{"compound": "Zn4SSeTe2", "space_group": "P-42m, #111", "method": "GLLB-SC", "mh* (harmonic average over directions) [m₀]": 0.256}
{"compound": "CoMnF4", "space_group": "Cmmm, #65", "system": "+1.6% strain along the [100] axis, no transverse cell relaxation", "method": "PBEsol", "average nearest-neighbor distance [Å]": 2.043, "minimum distance from F to its nearest neighbors [Å]": 2.025, "maximum distance from F to its first-shell neighbors [Å]": 2.119}
{"compound": "Ti2Zr2HfN5", "space_group": "R3m, #160", "system": "+1.5% (0001) biaxial strain", "method": "PBEsol", "mean density of states in a window of roughly ±0.2 eV centred on EF [states/eV per atom]": 0.388, "average in-plane normal stress (+ tensile, − compressive) [GPa]": 6.883}
{"compound": "defect chalcopyrite HgGa2Se4", "space_group": "I-4", "method": "CHGNet 0.3.0+D3(BJ) (machine-learned potential)", "atomic volume [Å3/atom]": 25}
{"compound": "Al3Mo", "space_group": "I4/mmm, #139", "method": "SevenNet-l3i5 (machine-learned potential)", "remark": "without LO-TO splitting", "top zone-centre optical mode [cm^-1]": 328}
{"compound": "Ga2PI", "space_group": "R3m", "method": "GW (G0W0 from PBEsol)", "calculated E_gap [eV]": 0.9}
{"compound": "TiO2-II", "space_group": "Pbcn", "lab value": "TiO2 (P42/mnm): longitudinal speed of sound = 9.26 km/s (Voigt-Reuss-Hill average of measured elastic constants); TiO2 (phase not stated): shear modulus = 113 GPa (polycrystal, 298 K), transverse speed of sound = 5.13 km/s (298 K); TiO2 (rutile, P42/mnm): Poisson's ratio = 0.28, Debye temperature = 780.1 K (298 K, from elastic constants, Hill average of single-crystal elastic constants, ultrasonic pulse); TiO2 (tetragonal): Young's modulus = 283 GPa", "method": "PET-OMat-S (machine-learned potential)", "G_Hill [GPa]": 79.49, "Young's modulus (Voigt–Reuss–Hill average) [GPa]": 210.6, "polycrystalline Poisson's ratio ν (Hill average)": 0.325, "aggregate compressional wave velocity VP [km/s]": 8.534, "vt (polycrystal) [km/s]": 4.348, "Debye temperature from elastic constants [K]": 662.1}
{"compound": "CrLi2O2", "space_group": "P-3m1, #164", "method": "PBEsol", "mean density of states in a window of roughly ±0.2 eV centred on EF [states/eV per atom]": 0.872, "spin polarisation near the Fermi level [%]": 88.35, "largest single-site spin moment (m_max) [μ_B]": 3.555}
{"compound": "Cu2AgCo5", "space_group": "Pm, #6", "method": "PBE", "lattice constant a [Å]": 5.130, "b-axis length [Å]": 4.151, "lattice parameter c [Å]": 5.201, "mass per unit volume [g/cm3]": 9.110, "average nearest-neighbor distance [Å]": 2.485, "lattice angle β of the conventional cell [°]": 119.3}
{"compound": "Ni2Fe3Re3", "space_group": "Amm2, #38", "system": "cell parameters taken from Re3Fe3Pt2", "method": "PBEsol", "average nearest-neighbor distance [Å]": 2.593, "mean bond length between the Ni site and its 12 nearest neighbours [Å]": 2.663}
{"compound": "Hf2CaSrO6", "space_group": "I-42m, #121", "method": "PBEsol", "electron effective mass [m₀]": 0.80}
{"compound": "Ta2ZrHfSi4", "space_group": "Pm, #6", "method": "PBE", "mean density of states in a window of roughly ±0.2 eV centred on EF [states/eV per atom]": 0.412}
{"compound": "Ga2B2N3As", "space_group": "Pmm2, #25", "system": "at 4 GPa", "method": "rev-vdW-DF2", "maximum distance from N to its first-shell neighbors [Å]": 1.791, "volume change [%]": -9.496}
{"compound": "Sn3SSe2", "space_group": "P-3m1, #164", "system": "cell parameters taken from Pb3SSe2", "method": "PBEsol", "average nearest-neighbor distance [Å]": 2.983, "first-shell ⟨d⟩ at the Sn site [Å]": 3.327}
{"compound": "tetragonal BiOCl", "space_group": "P4/nmm, #129", "system": "+1.5% uniaxial strain parallel to [110]", "lab value": "unstrained BiOCl (P4/nmm): smallest direct gap = 3.5 eV (298 K, optical absorption)", "method": "HSE06@PBE", "calculated direct gap Eg,dir [eV]": 3.966}
{"compound": "Cd2SSe", "space_group": "P3m1", "system": "on the lattice of Hg2SSe", "method": "PBEsol", "calculated direct gap Eg,dir [eV]": 0.612}
{"compound": "ZnBa2SeO6", "space_group": "Fm-3m, #225", "system": "cell parameters taken from Ba2ZnTeO6", "method": "HSE06", "calculated E_gap [eV]": 0.4}
{"compound": "Al4AsP3", "space_group": "P-43m, #215", "system": "+1.5% biaxial strain parallel to (111), zero out-of-plane strain", "method": "PBEsol", "calculated direct gap Eg,dir [eV]": 1.133}
{"compound": "Al5C3N", "space_group": "P6_3/mmc, #194", "method": "PBEsol", "lowest optical phonon frequency at Γ (imaginary shown as negative) [cm^-1]": 86.83, "orientationally averaged electronic relative permittivity εr,∞": 7.260, "directionally averaged long-wavelength refractive index": 2.695, "signed birefringence (nε − nω)": 0.159}
{"compound": "alpha-Sn", "method": "WC", "DOS(EF) [states/eV per atom]": 0.078}
{"compound": "fluorite PrO2", "system": "at 4 GPa", "method": "PBEsol+U", "lowest optical phonon frequency at Γ (imaginary shown as negative) [cm^-1]": 268.6}
{"compound": "Ca2HfSnO6", "space_group": "C2/m", "method": "LAK", "remark": "doubtful: it includes the strain energy of another functional's geometry", "ΔEf [eV atom⁻¹]": -3.2}
{"compound": "Ni5Pd4Fe2Mn", "space_group": "Pmm2, #25", "system": "+2% biaxial strain parallel to (001), zero out-of-plane strain", "method": "LDA", "magnetic moment per atom [μ_B/atom]": 1.2}
{"compound": "Co2Ni2GeSi3", "space_group": "Pm", "method": "SevenNet-0 (machine-learned potential)", "remark": "without LO-TO splitting", "top zone-centre optical mode [cm^-1]": 374}